{"compound": "cubic Be2 Co1 Mn1", "space_group": "Fm-3m, no. 225", "system": "neutral antisite Mn on the Be sublattice (Mn_Be), 32-atom cell", "method": "GGA-PBEsol", "remark": "doubtful", "mean outward shift of the defect site's first shell of neighbours [Å]": 0.056, "largest shift of a host atom [Å]": 0.059}
{"compound": "cubic Br3 Cd1 Rb1", "space_group": "Pm-3m, no. 221", "method": "GGA-PBEsol", "shear modulus (Hill average) [GPa]": 12.49, "Young's modulus (Hill average) [GPa]": 32.85, "elastic constant C11 [GPa]": 54.92, "elastic constant C12 [GPa]": 16.86, "elastic constant C44 [GPa]": 9.37, "Poisson's ratio (Hill average)": 0.315}
{"compound": "monoclinic Cd1 Hg1 Se4 Zn2", "space_group": "Pm, no. 6", "method": "GGA-PBE", "density [g/cm³]": 5.894, "mean distance to the nearest neighbour [Å]": 2.535, "mean distance from Cd to its 4 nearest neighbours [Å]": 2.649, "mean distance from Hg to its 4 nearest neighbours [Å]": 2.671}
{"compound": "cubic Al2 Li1 Rh1 (110) surface", "space_group": "Fm-3m, no. 225", "system": "10.6 Å film", "method": "r2SCAN meta-GGA", "work function [eV]": 4.34}
{"compound": "tetragonal As1 Ga3 Sb2", "space_group": "I-4m2, no. 119", "system": "neutral Ga vacancy (V_Ga) (next to 4 Sb), 30-atom cell, from the pure elements", "method": "r2SCAN meta-GGA", "defect formation energy [eV]": 2.38}
{"compound": "orthorhombic Ge1 I1 P1 Sn1", "space_group": "Pmn21, no. 31", "method": "DFT-LDA", "mean electron mass [electron masses]": 0.26}
{"compound": "t-BaSnF4", "system": "sheet, 1 layer", "method": "PBE+D3(BJ)", "electron affinity [eV]": 1.41}
{"compound": "rhombohedral Al1 Ga4 N3 P2 (11-20) surface", "space_group": "R3m, no. 160", "system": "6.8 Å film", "method": "r2SCAN meta-GGA", "ionization potential [eV]": 5.48}
{"compound": "tetragonal Ag1 Bi1 Cr1 Mo1 O8", "space_group": "I-4, no. 82", "method": "PBE+U", "remark": "doubtful: it includes the strain energy of another functional's geometry", "energy of mixing from AgBiCr2O8 and AgBiMo2O8 in the I-4 structure [meV/atom]": -4.801}
{"compound": "beta-FeB (001) surface", "space_group": "Pnma, no. 62", "system": "7.9 Å film", "method": "GGA-PBEsol", "work function [eV]": 4.84, "expt.": "FeB (Pnma): work function 3.6 eV"}
{"compound": "tetragonal Ni1 Pt1 Si2", "space_group": "P4mm, no. 99", "system": "Co substitutional on Pt (Co_Pt), 1 in 8", "method": "GGA-PBEsol", "substitution energy [eV]": -0.20}
{"compound": "rhombohedral Lu2 S3 (0001) surface", "space_group": "R-3c, no. 167", "system": "6.0 Å film", "method": "DFT-LDA", "remark": "doubtful: it includes the strain energy of another functional's geometry", "surface energy [J/m²]": 1.08}
{"compound": "monoclinic Cd3 S1 Se2", "space_group": "Cm, no. 8", "system": "P substitutional on S (P_S) (site 1 of 2), 1 in 6", "method": "GGA-PBEsol", "substitution energy [eV]": 2.21}
{"compound": "monoclinic Pt1 Se4 Sn1", "space_group": "C2/m, no. 12", "system": "sheet, 3 layers", "method": "r²SCAN+D3(BJ)-ATM", "ionization potential [eV]": 5.67}
{"compound": "triclinic Se5 Te1", "space_group": "P1, no. 1", "method": "GGA-PBE", "remark": "doubtful: it relaxed to a cell whose proportions differ from the given one's by over 8%", "energy of mixing from Te and Se in the P3121 structure [meV/atom]": -0.852}
{"compound": "filled skutterudite SrFe4Sb12", "method": "GGA-PBE", "largest spin moment on one atom [μB]": 0.594}
{"compound": "trigonal Cd2 Hg1 S2 Se1 (11-20) surface", "space_group": "P3m1, no. 156", "system": "8.5 Å film", "method": "r2SCAN meta-GGA", "electron affinity [eV]": 4.51}
{"compound": "trigonal ordered GaAs0.5Sb0.5", "space_group": "P3m1, no. 156", "system": "neutral As vacancy (V_As), 36-atom cell", "method": "GGA-PBE", "mean outward shift of the defect site's first shell of neighbours [Å]": -0.659, "largest shift of a host atom [Å]": 2.544}
{"compound": "rhombohedral LaOF (11-20) surface", "space_group": "R-3m, no. 166", "system": "8.0 Å film", "method": "GGA-PBEsol", "mean distance to the nearest neighbour [Å]": 2.351, "distance between the film's outermost nuclei [Å]": 6.092, "shortest distance between two atoms [Å]": 2.284}
{"compound": "cubic perovskite RbMgF3", "space_group": "Pm-3m, no. 221", "system": "Sr substitutional on Rb (Sr_Rb), 25% Sr", "method": "HSE06 hybrid DFT", "remark": "doubtful: the moment doesn't fit the electron count, so bands are partly filled on this k-mesh", "theoretical widest gap near the Fermi level [eV]": 8.433, "theoretical gap between filled and empty levels [eV]": 0.000, "net spin moment of the cell [μB]": 0.750, "largest spin moment on one atom [μB]": 0.045}
{"compound": "TiMoS2Se2", "space_group": "P3m1", "system": "neutral Mo interstitial, 24-atom cell, from the pure elements", "method": "PET-OMat-S (machine-learned potential)", "remark": "doubtful: it includes the strain energy of another functional's geometry", "defect formation energy [eV]": -0.24}
{"compound": "trigonal H1 Si3", "space_group": "P-3m1, no. 164", "system": "sheet, 1 layer", "method": "DFT-LDA", "remark": "doubtful: it includes the strain energy of another functional's geometry", "energy of formation [eV per atom]": 0.03}
{"compound": "monoclinic Bi3 Sb1 Te6", "space_group": "Cm, no. 8", "method": "PBE+D3(BJ)", "lattice constant a [Å]": 20.28, "lattice constant b [Å]": 4.355, "lattice constant c [Å]": 7.553, "density [g/cm³]": 7.595, "mean distance to the nearest neighbour [Å]": 3.069, "β of the conventional cell [°]": 97.08}
{"compound": "hexagonal Mo1 S2 Te2 W1", "space_group": "P-6m2, no. 187", "system": "P substitutional on S (P_S), under -1.6% of biaxial strain in the (0001) plane (on the ordered crystal's own axes), 1 in 8", "method": "r²SCAN+rVV10", "remark": "doubtful", "net spin moment of the cell [μB]": 0.092, "largest spin moment on one atom [μB]": 0.011}
{"compound": "HgZnS2", "space_group": "P3m1", "system": "(11-20) surface, 7.9 Å film", "method": "AM05", "ionization potential [eV]": 5.89}
{"compound": "tetragonal Se1 Si1 Zr1 (100) surface", "space_group": "P4/nmm, no. 129", "system": "9.0 Å film", "method": "GGA-PBE", "remark": "doubtful: it includes the strain energy of another functional's geometry", "surface energy [J/m²]": 1.56}
{"compound": "InLiO", "space_group": "P4/mmm", "method": "GGA-PBEsol", "remark": "doubtful: it includes the strain energy of another functional's geometry", "energy of formation [eV per atom]": -1.17}
{"compound": "ε-Fe", "method": "SevenNet-l3i5 (machine-learned potential)", "volume [Å³ per atom]": 10.3, "expt.": "Fe (Im-3m): volume 11.64 Å³/atom (10 K, diffraction)"}
{"compound": "rhombohedral MoS2", "system": "sheet, 1 layer", "method": "rSCAN", "electron affinity [eV]": 4.47, "expt.": "MoS2 (P63/mmc): electron affinity 4 eV"}
{"compound": "cubic ReO3", "system": "neutral Re vacancy (V_Re), 32-atom cell", "method": "r2SCAN meta-GGA", "density of states within about 0.4 eV of the Fermi level [states/eV per atom]": 0.365}
{"compound": "tetragonal Ge1 O8 Si1 Zr2", "space_group": "I-4, no. 82", "system": "neutral Zr vacancy (V_Zr) (site 2 of 2), 24-atom cell, from the pure elements", "method": "GGA-PBEsol", "defect formation energy [eV]": 16.73}
{"compound": "FeNiB2", "space_group": "Pmn21", "method": "GGA-PBE", "remark": "doubtful", "density of states within about 0.2 eV of the Fermi level [states/eV per atom]": 0.367}